Calculated properties

Formula  Space group  Theory  E_f [eV/atom]  experimental value
ThZr(CN2)N2  P4mm  r²SCAN  -1.27  -
IrZn₂  P4/mmm  r²SCAN  -0.27  -
ScRh₂Sn  Fm3̄m  GGA-PBE  -0.85  -
CsHfOF₃  P6̄2m  r²SCAN+rVV10  -3.67  -
monoclinic ferroelectric tin thiohypodiphosphate  -  r²SCAN+rVV10  -0.43  -
Li₂IrSi  F4̄3m  GGA-PBEsol  -0.53  -
Pd₃In  Pm3̄m  r²SCAN  -0.47  Pd3In (I4/mmm): formation enthalpy = -212.6 kJ/mol (powder, 320 K, liquid-tin solution calorimetry)
MgTlSb  P-62m  r²SCAN  -0.20  -
Na₂MgSn  P6₃/mmc  r²SCAN  -0.28  -
Sr3HfCu2Sb4  I-42d  r²SCAN  -0.63  -
Cs2LiBiBr6  P-3m1  r²SCAN+rVV10  -1.55  -
HgCdO₂  R3̄m  r²SCAN+rVV10  -0.89  -
Li₆B₂H  P6̄m2  r²SCAN  -0.14  -
Ca₃PN  R3̄  optB88-vdW  -1.14  -
SnSeS  P21/m  r²SCAN  -0.45  -
ZrB₆  Pm3̄m  r²SCAN  -0.06  -
(HF)₃(NF₃)  R3  r²SCAN+D4  -1.19  -
K₃In₅Se₈  P422  r²SCAN+rVV10  -0.97  -
Li₂PrBr₃  R3m  r²SCAN  -1.62  -
KMoON  P6₃mc  r²SCAN+rVV10  -1.26  -
La₄AsP₃  Pm3̄m  r²SCAN+rVV10  -1.82  -
Ti₃Sn₄Ge₂F₂₄  P2₁/c  rev-vdW-DF2  -2.87  -
KLi₂PS₄  I4̄2m  r²SCAN  -1.13  -
TiBeSi  P6₃/mmc  r²SCAN  -0.55  -
ZrPdSn  F-43m  r²SCAN+rVV10  -0.87  -
BaMo₂N₄  I4̄  r²SCAN  -0.64  -
SnTaNF₄  P4  r²SCAN  -2.32  -
Pd₆Sb₂As  P6̄2m  r²SCAN  -0.39  -
ThBe₂Ge₂  I4/mmm  r²SCAN  -0.34  -
Ge3Se2Br2  P21  r²SCAN  -0.34  -
CaGeSb₂  P4/mmm  GGA-PBEsol  -0.36  -
NbRh₂B₂  Imm2  r²SCAN  -0.59  -